Calculated properties

The (100) surface of Cu2 Ni5 Ti1 (space group I4/mmm) (thickness t = 5.4 Å) was studied in r²SCAN, where its D(E) averaged from about 0.2 eV below to about 0.2 eV above E$_F$ equals 0.850 states/eV per atom.
Within r²SCAN, S substituting for Se in NpOSe (space group P4/nmm) (1 in 8) is found to have a substitution energy of -1.74 eV.
Within HSE06, the (100) surface of As2 In5 P3 (space group C2) (thickness t = 14.1 Å) is found to have a theoretical minimum direct energy gap of 1.459 eV. When As2 In5 P3 (alloy, F-43m) is measured, the band gap is 0.93 eV (film, 4 K, photoluminescence).
As substituting for Mg (6-fold site) in Mg2TiO4 (space group P4122) (1 in 8) was studied in vdW-DF, where its theoretical gap between the highest occupied and lowest unoccupied levels equals 0.273 eV.
The (110) surface of Al1 Na1 Se2 (space group I$\bar{4}$2d) (thickness t = 4.7 Å) was studied in HSE06, where its theoretical minimum direct energy gap equals 3.816 eV.
Within GGA-PBEsol, a neutral lanthanum vacancy (V$_{\mathrm{La}}$) (site 1 of 2) in As1 La8 Si5 (space group I$\bar{4}$) (28 atoms/cell) (remark: doubtful: the average over energy may be far from the value at the Fermi level itself, and can even change the other way) is found to have a D(E) averaged from about 0.4 eV below to about 0.4 eV above E$_F$ of 0.682 states/eV per atom.
Within optB86b-vdW, an iron-for-manganese substitution (Fe$_{\mathrm{Mn}}$) in Mn2 W1 (space group Fd$\bar{3}$m) (sublattice concentration 1/16) (remark: doubtful: it includes the strain energy of another functional's geometry) is found to have a substitution energy of 0.04 eV.
Within r²SCAN, skutterudite YRu$_4$P$_{12}$ is found to have a ΔH$_f$ of -0.72 eV atom⁻¹.
Cs3RbPd2H4 (space group Amm2) was studied in LDA, where its electron effective mass equals 0.36 m₀.
Within MS-PBEl, a free-standing 2D crystal of Re1 Se4 Zr1 (space group C2/m) (layer number N = 1) (remark: doubtful: the cells may differ in a second way, such as a distortion that only some of them made, so their differences needn't come from the stated change) is found to have a D(E) averaged from about 0.2 eV below to about 0.2 eV above E$_F$ of 0.471 states/eV per atom.
Bi3 Ge2 Sb1 Te8 (space group Cm) was studied in LDA (remark: doubtful), where its electron effective mass equals 0.17 m₀.
Within r²SCAN, the (11$\bar{2}$0) surface of Mo1 N3 Ta2 (space group P$\bar{6}$m2) (thickness t = 5.8 Å) is found to have a mean nearest-neighbour distance of 2.093 Å, a vertical distance between the film's topmost and bottommost nuclei of 4.213 Å and a smallest interatomic separation of 2.037 Å.
Within DD-RSH-CAM, a silver-for-zinc substitution (Ag$_{\mathrm{Zn}}$) in B2 Ba1 O6 Zn2 (space group P$\bar{1}$) (sublattice concentration 1/6) (remark: doubtful) is found to have a theoretical largest spacing between adjacent energy levels near the Fermi level of 3.824 eV.
CoTeBr (space group R3m) was studied in HSE06, where its electron effective mass equals 0.65 m₀.
A sheet of ScOI (space group C2/m) (1 layer) was studied in LDA, where its electron affinity χ equals 4.08 eV.
Within r²SCAN+D3(BJ)-ATM, an antimony-for-selenium substitution (Sb$_{\mathrm{Se}}$) (site 4 of 8) in Cd4 Hg1 Se8 Zn3 (space group P3m1) (sublattice concentration 1/24) (remark: doubtful: the moment doesn't fit the electron count, so bands are partly filled on this k-mesh) is found to have a total spin moment per cell of 0.538 Bohr magnetons and a max. atomic spin moment m$_s$ of 0.134 Bohr magnetons.
Within GAM, a neutral cobalt vacancy (V$_{\mathrm{Co}}$) (8-fold site) in Al5 Co6 Ta1 (space group Cmmm) (36 atoms/cell) is found to have a D(E) averaged from about 0.4 eV below to about 0.4 eV above E$_F$ of 0.546 states/eV per atom, a spin polarization near E$_F$ of 15.79 %, a total spin moment per cell of 5.083 Bohr magnetons and a max. atomic spin moment m$_s$ of 0.640 Bohr magnetons.
The (11$\bar{2}$0) surface of Co1 In1 Ni2 Sb1 (space group P$\bar{6}$m2) (thickness t = 8.2 Å) was studied in HSE06, where its net magnetization equals 0.58 Bohr magnetons per atom.
Within r²SCAN, europium(II) molybdate (space group I4$_1$/a) is found to have a max. atomic spin moment m$_s$ of 6.638 Bohr magnetons.
Within HSE12s, stannite Zn$_2$CuGaS$_4$ is found to have a cell volume per atom of 19.5 Å³/atom. When it is measured, the volume is 19.03 Å³/atom (299 K, diffraction).
Within GGA-PBEsol, a germanium-for-silicon substitution (Ge$_{\mathrm{Si}}$) in Pd1 Si1 Ti1 (space group Pnma) (sublattice concentration 1/8) is found to have a substitution energy of 0.43 eV.
A scandium-for-calcium substitution (Sc$_{\mathrm{Ca}}$) (site 3 of 3) in Ca5 Ga2 N4 (space group P2$_1$/c) (sublattice concentration 1/20) was studied in HSE06 (remark: doubtful: the run may have ended in a false, metastable or unconverged electronic or spin state), where its total spin moment per cell equals 1 Bohr magnetons.
A sodium-for-silver substitution (Na$_{\mathrm{Ag}}$) in Ag1 Pd2 Te4 (space group Fd$\bar{3}$m) (sublattice concentration 1/8) was studied in GGA-PBEsol, where its D(E) averaged from about 0.4 eV below to about 0.4 eV above E$_F$ equals 0.575 states/eV per atom.
A neutral native carbon interstitial (C$_{\mathrm{i}}$) in C7 Hf5 Ti2 (space group P$\bar{1}$) (42 atoms/cell) was studied in r²SCAN, where its largest displacement magnitude among host-lattice atoms equals 0.465 Å.
Within rev-vdW-DF2, Cu substituting for Ni in Co5NiS8 (space group F-43m) (1 in 4) (remark: doubtful: it includes the strain energy of another functional's geometry) is found to have a substitution energy of 0.35 eV.
The (100) surface of Cr1 Mo4 V8 (space group C2/m) (thickness t = 8.5 Å) was studied in r²SCAN, where its D(E) averaged from about 0.2 eV below to about 0.2 eV above E$_F$ equals 0.975 states/eV per atom.
Within HSE06, the (010) surface of Ca2AlSi (space group Amm2) (19.9 Å film) (remark: doubtful: it includes the strain energy of another functional's geometry) is found to have a surface formation energy of 0.93 J m⁻².
The (100) surface of Ge6 Mo2 W1 (space group Fmmm) (thickness t = 7.0 Å) was studied in PBEsol+DMFT, where its largest persistent d-electron local moment in the paramagnet equals 0.226 Bohr magnetons, its max. d-shell μ$_{inst}$ equals 1.802 Bohr magnetons and its mass enhancement m*/m equals 1.098.
Within GGA-PBEsol, a germanium-for-carbon substitution (Ge$_{\mathrm{C}}$) (site 1 of 2) in C2 N4 Sr1 Zn1 (space group P2$_1$/m) (sublattice concentration 1/8) is found to have a substitution energy of 3.00 eV.
A neutral oxygen vacancy (Vac$_{\mathrm{O}}$) (site 1 of 6) in Nb1 O5 V1 (space group C2) (28 atoms/cell) was studied in GGA-PBEsol, where its average outward relaxation of the first-neighbor shell around the defect equals -0.220 Å and its largest displacement magnitude among host-lattice atoms equals 0.293 Å.
HfVSn2O8 (space group Immm) was studied in r²SCAN+rVV10, where its max. atomic spin moment m$_s$ equals 0.885 Bohr magnetons.
Within r²SCAN, a free-standing 2D crystal of stannous sulfide (space group Cmc2$_1$) (3 layers thick) is found to have an electron affinity χ of 3.34 eV. In experiments on SnS (Pnma), the electron affinity is 3.65 eV (single crystal, 300 K, XPS and IPES).